First-principles data

Calculations on CuCrO4 (P-1) with r²SCAN+U+rVV10 yield a volume of 12.5 Å³/atom.
With r2SCAN, we obtain for Bi14SnTcAs8S12 (Pm) a volume of 26.9 Å³/atom.
With PBEsol, we obtain for Pt3Bi2Sb (Cmcm) a volume of 21.9 Å³/atom.
With r2SCAN, we obtain for Mn5Si3B (P-62m) a volume of 11.4 Å³/atom.
Calculations on CaMg2Pt (Pnma) with r2SCAN yield a volume of 22.3 Å³/atom.
With r2SCAN, we obtain for SrY2Si3O10 (P-1) a volume of 12.9 Å³/atom. Measurements on it find a volume of 12.83 Å³/atom (diffraction).
Calculations on Cs2RbAl2AsSe3 (P21/m) with r²SCAN+rVV10 yield a volume of 32.9 Å³/atom.
With r2SCAN, we obtain for Cd2TeS (Pmc21) a volume of 30.0 Å³/atom.
With r2SCAN, we obtain for Ni3Ga2Ge (P6/mmm) a volume of 13.9 Å³/atom.
Calculations on BaPdCu (Imma) with r²SCAN+rVV10 yield a volume of 20.6 Å³/atom.
Calculations on AcSCl (Pnma) with r²SCAN+rVV10 yield a volume of 26.9 Å³/atom.
With r2SCAN, we obtain for LuRu2Si2 (I4/mmm) a volume of 16.1 Å³/atom. In experiments on it, the volume is 16.11 Å³/atom (diffraction).